Crystal, Symmetry, Case, Functional, Calculated energy band gap [eV], experimental value
rubidium bismuth titanium oxide (RbBiTi2O6), Amm2, -, HSE06, 4.4, -
Cs2PbS3, Cmcm, -, HSE06, 1.3, -
barium zinc vanadium oxide (BaZnV2O7), P2_1/c, -, HSE06, 4.7, -
Sb12B2O21, P1, -, HSE06, 3.4, -
thallium iodide (TlI), P6_3/mmc, -, HSE06, 2.4, TlI (Cmcm): band gap = 2.79 eV
Rb4AgAu3, Im-3m, -, HSE06, 0.0, -
cesium lithium gold oxide (Cs2LiAuO2), Fmmm, -, HSE06, 2.9, -
Na2LiAlF6, P21/c, -, r2SCAN, 8.6, -
Hg3TeO6, Ia-3, -, HSE06, 2.5, -
cesium sodium tin oxide (CsNaSn2O3), R32, -, HSE06, 2.3, -
orthorhombic LaTaO4, -, -, HSE06, 5.1, -
Hg2P3Cl, C2/c, -, HSE06, 1.7, -
2H-LiNbS2, -, -, HSE06, 1.1, -
rubidium gold telluride (RbAuTe), P6_3/mmc, -, r2SCAN+rVV10, 0.0, -
potassium zinc phosphide (KZnP), P6_3/mmc, -, HSE06, 1.7, -
ThNBr, P4/nmm, -, HSE06+D3, 3.5, -
Cu3TaTe2S2, Cmm2, -, HSE06, 1.9, -
potassium tin fluoride (KSn2F5), I4/mmm, -, HSE06, 4.4, -
Cs2Sn2BrCl5, Pc, -, r2SCAN+rVV10, 2.9, -
CaB2S4, I-4, -, HSE06, 4.4, -
CuZnSeBr, Pmmn, -, HSE06+D3, 1.3, -
NaBrO2, C2/c, -, HSE06, 3.2, -
K2PtP2, Cmcm, -, HSE06, 2.0, -
chalcopyrite CdSnP2, -, -, HSE06, 1.2, "band gap = 1.16 eV (chalcopyrite, 300 K, direct, undoped)"
CaC4O4, C2/m, -, DD-r2SCANH, 5.4, -
Ca3SnTe4, I4/mmm, -, HSE06, 1.2, -
CsLiMoO4, P3, -, r2SCAN+U, 4.9, "CsLiMoO4 (F-43m): optical gap = 4.2 eV (single crystal, optical absorption edge)"
Cs2TeSeS, Cc, -, HSE06, 1.8, -
KGeAs, P63mc, start: r²SCAN, GW (G0W0@r2SCAN), 1.1, -
3R-ZrCl2, -, start: r²SCAN, GW (G0W0@r2SCAN), 1.4, -
lithium magnesium silicide (Li5MgSi2), P-4m2, -, r2SCAN, 0.0, -
RuAsP, Pmn2_1, -, QSGW, 0.9, "RuAsP (phase not stated): optical gap = 0.8 eV (298 K, approximate, sintered powder, diffuse reflectance)"